At the PBEsol level, BaAl2O4 (barium aluminum oxide) (C2) (-3.6% [001] uniaxial strain) (remark: without LO-TO splitting) shows an ω_max(Γ) of 928 cm^-1.

According to PBEsol+D3(BJ), 2H-zinc(II) sulfide has a theoretical bandgap energy of 2.07 eV. As measured, it has a band gap of 3.91 eV (2H, 2 K, gap at Gamma).

At the vdW-DF3-opt1 level, GeS2Zn (P3m1) shows a m_e* of 0.32 m_e.

At the PET-MAD-S 1.6 (machine-learned potential) level, AlGa2In2N5 (R3m) shows an E_form of -0.55 eV per atom.

At the HSE06 level, Cs2H2Pd (I4/mmm) shows a theoretical lowest direct band-gap energy E_dir of 2.063 eV.

According to r²SCAN+D3(BJ), Sb4Se5Te (Cm) (remark: doubtful: the gap is so narrow that the bands may be inverted) has a m_h* (harmonic average over directions) of 0.496 m_e.

According to vdW-DF2, Lu4N3 (I4/mmm) has a volume per atom of 16.4 Å^3/atom.

At the vdW-DF-C09 level, Cu4Pd (I4/m) (+0.75% [001] uniaxial strain) shows a volume per atom of 12.0 Å^3/atom. When unstrained Cu4Pd (P42/m) is measured, the volume is 12.44 Å³/atom (diffraction).

At the r2SCAN level, AlGaLiSc (Pmmm) shows a D(E) averaged from about 0.2 eV below to about 0.2 eV above E_F of 0.451 states/eV per atom and a mean Fermi speed of 5.531 10⁵ m/s.

At the r2SCAN level, CdSeTeZn (P3m1) shows a volume per atom of 28.7 Å^3/atom.

At the PET-MAD-S 1.6 (machine-learned potential) level, ScCuSi (P63/mmc) shows a volume per atom of 15.8 Å^3/atom.

According to HSE06, TaNb2V2 (Cmcm) (remark: doubtful: it relaxed to a cell whose proportions differ from the given one's by over 8%) has a volume per atom of 16.1 Å^3/atom.